Computed values

crystal, space group, system, method, remark, result, experiment
Rb2VSe5, C2, "(001) surface, 9.8 Å film", r2SCAN, not the ground state, net spin moment 0.00 μB per atom, -
TiNb2C3(010) slab, "C2/m, no. 12", 9.3-Å-thick slab, r2SCAN, -, vacuum work function 3.74 eV, -
FeIr6Ga5, C2/m, "Ni substituting for Ir (next to 1 Fe and 7 Ga), 1 in 12", r2SCAN, -, lattice parameter along the a axis 7.356 angstrom; b lattice parameter 12.81 angstrom; length of lattice vector c 4.256 angstrom; ⟨d⟩ from the doped site to its 8 NNs 2.548 angstrom; volume change per atom -1.026 %, -
MoHf3C4, "P-1, no. 2", "nitrogen-for-carbon substitution (N(C)) (next to 5 Hf and 1 Mo), site fraction 1/16", HSE06, -, substitutional energy -1.74 eV, -
TlMo2O2Cl7, Pmmn, "neutral Cl vacancy (site 1 of 3), 24-atom cell", HSE06, doubtful, theoretical largest Eg near the Fermi energy 0.775 eV, -
NiPt2Co, "Cm, no. 8", "copper-for-nickel substitution (Cu(Ni)) (site 3 of 3), site fraction 1/12", PBEsol, doubtful: it relaxed to a cell whose proportions differ from the given one's by over 8%, electronic DOS in a window of about ±0.4 eV centered on the Fermi energy 1.260 states/eV per atom; spin polarization ratio near the Fermi energy -43.66 %; total magnetization of the cell 38.55 Bohr magnetons; maximum site-projected spin moment 1.942 Bohr magnetons, -
wurtz-stannite ZnAg2SiS4(110) slab, -, 10.0-Å-thick slab, PBEsol, -, surface energy per unit area 0.23 J/m2, -
Pd3InSn, C2/m, "(100) surface, 19.4 Å film", HSE06, doubtful: it includes the strain energy of another functional's geometry, surface energy per unit area 0.89 J/m2, -
K2NaIrH6, Fm-3m, "(110) surface, 5.7 Å film", LDA, -, theoretical band-gap energy 2.10 eV, -
VMgI4, "P2/m, no. 10", "two-dimensional crystal, 2 monolayers", r2SCAN+D3(BJ), -, net spin moment 0.50 μB per atom, -
rock-salt HfN, -, "lutetium-for-hafnium substitution (Lu(Hf)), site fraction 1/27", PBEsol, doubtful: two programs disagree under PBEsol, substitutional energy -0.25 eV, -
GeS2, Pc, -, PBEsol, -, theoretical largest Eg near the Fermi energy 2.368 eV; theoretical ε(lowest unoccupied) − ε(highest occupied) 2.368 eV, "GeS2 (amorphous): optical gap = 3.07 eV (298 K, Tauc gap)"
Mg2Ni3As, P63/mmc, "In substituting for Mg, 1 in 12", PBEsol, -, substitutional energy 0.44 eV, -
Al2Cu4TiSc(110) slab, "I4_1/amd, no. 141", 8.6-Å-thick slab, r2SCAN, -, vacuum work function 4.22 eV, -
ZrTe3, "P2_1/m, no. 11", -, r2SCAN+D3(BJ), -, lattice parameter along the a axis 5.900 angstrom; b lattice parameter 3.921 angstrom; length of lattice vector c 10.21 angstrom, "a = 5.892, b = 3.923, c = 10.097 Å (powder X-ray diffraction, on the paper's own axes)"
Co2WTi3, "P4/mmm, no. 123", -, SevenNet-0 (machine-learned potential), -, VRH shear modulus G 14.24 GPa; E_VRH 41.59 GPa; C11 225.6 GPa; C12 150.1 GPa; C13 159.9 GPa; C33 199.1 GPa, -
Al5Ni2Ta(100) slab, "I4/mmm, no. 139", 3.9-Å-thick slab, SG4, doubtful: it includes the strain energy of another functional's geometry, surface energy per unit area 2.07 J/m2, -
MnFeAl2, I-4m2, "neutral Al vacancy (site 1 of 2), 36-atom cell", PBEsol, -, electronic DOS in a window of about ±0.4 eV centered on the Fermi energy 0.756 states/eV per atom; spin polarization ratio near the Fermi energy -32.23 %; total magnetization of the cell 42.17 Bohr magnetons; maximum site-projected spin moment 2.723 Bohr magnetons, -
CuBa2P2O8(001) slab, "C2/m, no. 12", 6.6-Å-thick slab, HISS, not the ground state, IP 7.36 eV, -
ZrSeTe, "P6_3mc, no. 186", "two-dimensional crystal, 2 monolayers", rVV10, -, vacuum work function 5.02 eV, -
Sc3Au2CuZn3, P-62m, "(10-10) surface, 18.2 Å film", PET-OMat-S (machine-learned potential), -, surface energy per unit area 1.41 J/m2, -
HgCd2S3(100) slab, "Cmc2_1, no. 36", 6.2-Å-thick slab, N12, -, IP 5.73 eV, -
ZnCa, "Cmcm, no. 63", "neutral zinc-site vacancy (V(Zn)), in the calcium-rich limit, using a cell of 24 atoms", PBEsol, -, formation energy 0.33 eV, -
PdLaSi, "P6_3/mmc, no. 194", "tin-for-silicon substitution (Sn(Si)), site fraction 1/8", HSE06, -, substitutional energy 0.20 eV, -